Computed values

orthorhombic Pb3S2Se [Immm, no. 71]
functional: r2SCAN
calculated bandgap energy: 0.53 eV

HfGeO4 [Cmmm], -1.5% biaxial strain in the (001) plane
functional: HSE06@PBE
calculated bandgap energy: 3.62 eV

zinc-blende GaN [F-43m], at 10 GPa
functional: LDA
calculated bandgap energy: 2.23 eV
lab value: GaN (cubic, F-43m) at ambient pressure: band gap 3.3 eV

rhombohedral ZrMoSiN [R3m, no. 160]
functional: r2SCAN
calculated bandgap energy: 0.00 eV

trigonal Tl8WSSe6 [P3m1, no. 156]
functional: LDA
calculated bandgap energy: 0.00 eV

tetragonal CaCdF4 [P4/mmm, no. 123], lattice parameters set to CaMgF4 values
functional: PBE
calculated bandgap energy: 4.57 eV

Al4Te2SeS [Pm], +1% biaxial strain in the (100) plane, other dimensions held
functional: LDA
calculated bandgap energy: 1.34 eV

cubic PbSrTi2O6 [Fm-3m, no. 225]
functional: PBEsol
calculated bandgap energy: 1.95 eV
lab value: Pb0.5Sr0.5TiO3 (alloy): optical gap 3.55 eV (film)

orthorhombic stannous fluoride
functional: PBE
calculated bandgap energy: 3.33 eV

YCI, sheet, uniaxial Δa/a0 = +3%, with a the shortest lattice vector
functional: PBEsol
calculated bandgap energy: 0.00 eV

hexagonal hafnium diboride [P6/mmm, no. 191], lattice parameters set to TiB2 values
functional: PW91
calculated bandgap energy: 0.00 eV
lab value: unstrained HfB2 (P6/mmm): band gap 0 eV (a metal, no gap)

tetragonal Ba2ZrPbO6 [P4/mmm, no. 123]
functional: HSE06@PBE
calculated bandgap energy: 2.76 eV

SiGe [P3m1], +1.2% uniaxial strain along [11-20]
functional: LDA
calculated bandgap energy: 0.27 eV
lab value: Si0.5Ge0.5 (alloy, amorphous): optical gap 1.45 eV (film, hydrogenated a-Si,Ge:H, about 50 at.% Ge, glow discharge, Tauc plot)

monoclinic Al2Ga2P3As [Pm, no. 6], under uniaxial strain of -1.6% in the [100] direction
functional: HSE06@PBE
calculated bandgap energy: 1.86 eV

modified-fluorite ruthenium dioxide
functional: HSEsol
calculated bandgap energy: 0.00 eV
lab value: RuO2 (P42/mnm): band gap 0 eV (a metal, no gap)

cubic CsRbLiInCl6 [F-43m, no. 216]
functional: HSE06@PBE
calculated bandgap energy: 4.35 eV

rhombohedral ordered Ga0.5Al1.5O3 [R3, no. 146], -2.4% (0001) biaxial strain
functional: PBE
calculated bandgap energy: 4.91 eV
lab value: Ga0.5Al1.5O3 (alloy, R-3c): band gap 7.88 eV (film, XPS energy-loss onset)

Ge2Sc2S5, sheet
functional: HSE06
calculated bandgap energy: 1.45 eV

tetragonal AgSnAs [P42/mmc, no. 131]
functional: HSE06
calculated bandgap energy: 0.00 eV

wurtzite magnesium sulfide [P63mc, no. 186]
functional: PBE
calculated bandgap energy: 3.38 eV

monoclinic ordered Sc0.5Al0.5N [C2/m, no. 12], +3% (001) biaxial strain
functional: LDA
calculated bandgap energy: 0.56 eV

PbCdTe2 [P4/mmm]
functional: rVV10
calculated bandgap energy: 0.00 eV

CuI, sheet, +1.5% uniaxial strain in its plane, at right angles to a shortest lattice vector
functional: HSEsol
calculated bandgap energy: 3.38 eV

tetragonal BST50 [P4/mmm, no. 123], +2.25% shear deformation between [110] and [001]
functional: PBE
calculated bandgap energy: 1.74 eV
lab value: Ba0.5Sr0.5TiO3 (alloy, Pm-3m): optical gap 3.96 eV (film)